{"formula": "tetragonal Ba3In2O6", "sg": "I4/mmm, no. 139", "case": "thallium dopant on an indium site (Tl_{In}), 1 in 6", "xc": "PBE0", "computed widest gap near the Fermi level [eV]": 2.275, "computed gap between filled and empty levels [eV]": 2.275, "experiment": "undoped Ba3In2O6 (tetragonal, I4/mmm): band gap 2.8 eV (powder)"}
{"formula": "monoclinic Al3As6Ga5Sb2", "sg": "Pm, no. 6", "case": "tellurium dopant on an antimony site (Te_{Sb}) (next to 1 Al and 3 Ga), 1 in 4", "xc": "HSE06 hybrid DFT", "computed widest gap near the Fermi level [eV]": 1.217, "computed gap between filled and empty levels [eV]": 0.000}
{"formula": "Cu2ZnSiS3Se", "sg": "Cm", "case": "Cd substituting for Cu, 1 in 8", "xc": "DFT (PBEsol)", "computed widest gap near the Fermi level [eV]": 0.789, "computed gap between filled and empty levels [eV]": 0.000}
{"formula": "monoclinic Mo3Se5Te3W", "sg": "Pm, no. 6", "case": "bismuth dopant on a tellurium site (Bi_{Te}) (site 2 of 3), 1 in 6", "xc": "vdW-DF2", "computed widest gap near the Fermi level [eV]": 0.601, "computed gap between filled and empty levels [eV]": 0.000}
{"formula": "KAgSiF6", "sg": "P312", "xc": "HSE06 hybrid DFT", "computed widest gap near the Fermi level [eV]": 5.371, "computed gap between filled and empty levels [eV]": 5.371}
{"formula": "cubic boron monoarsenide", "xc": "PBEsol0", "computed widest gap near the Fermi level [eV]": 2.470, "computed gap between filled and empty levels [eV]": 2.470, "experiment": "band gap 1.82 eV (zincblende)"}
{"formula": "cubic trihafnium tetranitride", "sg": "I-43d, no. 220", "xc": "r2SCAN+rVV10", "computed widest gap near the Fermi level [eV]": 1.343, "computed gap between filled and empty levels [eV]": 1.343, "experiment": "band gap 1.8 eV (cubic Th3P4 type, nearly direct; spectroscopy combined with theory, soft X-ray spectroscopy)"}
{"formula": "orthorhombic Cd8S7Se", "sg": "Pmm2, no. 25", "case": "neutral vacancy on the sulfur sublattice (V_{S}) (site 2 of 5), 32-atom cell", "xc": "HSE06 hybrid DFT", "computed widest gap near the Fermi level [eV]": 2.006, "computed gap between filled and empty levels [eV]": 2.006}
{"formula": "pseudobrookite-type ferrous dititanate", "case": "neutral vacancy on the iron sublattice (V_{Fe}), 48-atom cell", "xc": "PBEsol0", "computed widest gap near the Fermi level [eV]": 1.532, "computed gap between filled and empty levels [eV]": 0.991, "net spin moment of the cell [μB]": 22, "largest spin moment on one atom [μB]": 3.870}
{"formula": "InGa5P6", "sg": "Pmm2", "case": "Al substituting for Ga (site 1 of 3), 3.33% Al", "xc": "HSE06 hybrid DFT", "computed widest gap near the Fermi level [eV]": 2.163, "computed gap between filled and empty levels [eV]": 2.163}
{"formula": "monoclinic O11Sn4Sr4", "sg": "Pm, no. 6", "case": "lead dopant on a tin site (Pb_{Sn}) (5-fold site), 12.5% Pb", "xc": "PBE0", "computed widest gap near the Fermi level [eV]": 2.321, "computed gap between filled and empty levels [eV]": 2.321}
{"formula": "monoclinic HgS2Zn", "sg": "Pm, no. 6", "case": "neutral zinc-on-mercury antisite (Zn_{Hg}) (site 3 of 3), 24-atom cell", "xc": "r2SCAN+rVV10", "computed widest gap near the Fermi level [eV]": 0.922, "computed gap between filled and empty levels [eV]": 0.922}
{"formula": "rhombohedral AtCuO2Sr2", "sg": "R-3m, no. 166", "xc": "HSE06 hybrid DFT", "computed widest gap near the Fermi level [eV]": 3.301, "computed gap between filled and empty levels [eV]": 3.301}
{"formula": "tetragonal AgIn2NaTe4", "sg": "I-4, no. 82", "case": "neutral silver-on-indium antisite (Ag_{In}) (site 2 of 2), 32-atom cell", "xc": "HSE06 hybrid DFT", "computed widest gap near the Fermi level [eV]": 1.285, "computed gap between filled and empty levels [eV]": 0.000}
{"formula": "delafossite silver aluminium oxide", "sg": "R-3m, no. 166", "xc": "DSH", "computed widest gap near the Fermi level [eV]": 3.287, "computed gap between filled and empty levels [eV]": 3.287, "experiment": "optical gap 3.6 eV (powder, diffuse reflectance)"}
{"formula": "orthorhombic GeO8Ti2Zr", "sg": "C222, no. 21", "xc": "HSE06 hybrid DFT", "computed widest gap near the Fermi level [eV]": 4.060, "computed gap between filled and empty levels [eV]": 4.060}
{"formula": "triclinic Br2I2Pt", "sg": "P-1, no. 2", "case": "rhodium dopant on a platinum site (Rh_{Pt}), 1 in 6", "xc": "SCAN+rVV10", "computed widest gap near the Fermi level [eV]": 1.149, "computed gap between filled and empty levels [eV]": 0.000}
{"formula": "BaSrPBr", "sg": "R3m", "xc": "HSE12s", "computed widest gap near the Fermi level [eV]": 1.922, "computed gap between filled and empty levels [eV]": 1.922}
{"formula": "BaV2O6", "sg": "C222", "case": "P substituting for O (site 1 of 5), 1 in 18", "xc": "HSE06 hybrid DFT", "remark": "doubtful", "computed widest gap near the Fermi level [eV]": 1.648}
{"formula": "triclinic AlGaSe3TeZn", "sg": "P1, no. 1", "xc": "DD-PBE0+SOC", "computed widest gap near the Fermi level [eV]": 2.468, "computed gap between filled and empty levels [eV]": 2.468}
{"formula": "Na2NiPbO4", "sg": "P2/m", "case": "neutral H interstitial, 32-atom cell", "xc": "HSE06 hybrid DFT", "computed widest gap near the Fermi level [eV]": 1.079, "computed gap between filled and empty levels [eV]": 0.231, "net spin moment of the cell [μB]": 9, "largest spin moment on one atom [μB]": 1.744}
{"formula": "rhombohedral Br6K2SnSr", "sg": "R3, no. 146", "xc": "WC", "computed widest gap near the Fermi level [eV]": 3.273, "computed gap between filled and empty levels [eV]": 3.273}
{"formula": "orthorhombic Al4GeO10Ti", "sg": "Amm2, no. 38", "xc": "DFT-LDA", "computed widest gap near the Fermi level [eV]": 3.229, "computed gap between filled and empty levels [eV]": 3.229}
{"formula": "Ba2SiTe4", "sg": "P21/m", "xc": "DD-RSH-CAM+SOC", "computed widest gap near the Fermi level [eV]": 1.939, "computed gap between filled and empty levels [eV]": 1.939}
{"formula": "rhombohedral CdS4Zn3", "sg": "R3m, no. 160", "xc": "r2SCAN+D3(BJ)-ATM", "computed widest gap near the Fermi level [eV]": 2.116, "computed gap between filled and empty levels [eV]": 2.116, "experiment": "Cd0.25Zn0.75S (alloy, P63mc): band gap 3.2 eV (film, optical absorption)"}
{"formula": "tavorite-type FLiNiO4S", "case": "neutral vacancy on the nickel sublattice (V_{Ni}) (site 2 of 2), 32-atom cell", "xc": "RS-DDH", "remark": "doubtful: a hybrid seldom loses a moment, so this one has probably kept a false state from its start", "computed widest gap near the Fermi level [eV]": 2.349, "computed gap between filled and empty levels [eV]": 2.255, "net spin moment of the cell [μB]": 0.000, "largest spin moment on one atom [μB]": 1.791}
{"formula": "monoclinic Ga2SSeTe", "sg": "Cc, no. 9", "xc": "r2SCAN meta-GGA", "computed widest gap near the Fermi level [eV]": 2.041, "computed gap between filled and empty levels [eV]": 2.041}
{"formula": "tetragonal CuFSrTe", "sg": "P4/nmm, no. 129", "case": "chlorine dopant on a tellurium site (Cl_{Te}), 1 in 8", "xc": "HSE06 hybrid DFT", "computed widest gap near the Fermi level [eV]": 1.182, "computed gap between filled and empty levels [eV]": 0.000}
{"formula": "rhombohedral CdS2Se2Zn3", "sg": "R3m, no. 160", "case": "indium dopant on a zinc site (In_{Zn}) (next to 4 S), 1 in 12", "xc": "HSE06 hybrid DFT", "computed widest gap near the Fermi level [eV]": 1.743, "computed gap between filled and empty levels [eV]": 0.000}
{"formula": "rhombohedral Al3As3Ga4P4", "sg": "R3m, no. 160", "case": "neutral vacancy on the aluminum sublattice (V_{Al}) (site 1 of 3), 42-atom cell", "xc": "DFT (PBEsol)", "remark": "doubtful: it relaxed to a cell whose proportions differ from the given one's by over 8%", "computed widest gap near the Fermi level [eV]": 1.103, "computed gap between filled and empty levels [eV]": 0.000}
{"formula": "monoclinic BrCoTe", "sg": "Cm, no. 8", "case": "chlorine dopant on a tellurium site (Cl_{Te}), 1 in 12", "xc": "DD-PBE0", "remark": "doubtful: the run may have ended in a false, metastable or unconverged electronic or spin state", "computed widest gap near the Fermi level [eV]": 0.425, "computed gap between filled and empty levels [eV]": 0.425}
{"formula": "tetragonal AgAlSe4Sn", "sg": "I-4, no. 82", "case": "chlorine dopant on a selenium site (Cl_{Se}), 1 in 20", "xc": "DFT-LDA", "remark": "doubtful", "computed widest gap near the Fermi level [eV]": 0.477, "experiment": "undoped AgAlSe4Sn (tetragonal): band gap 1.85 eV"}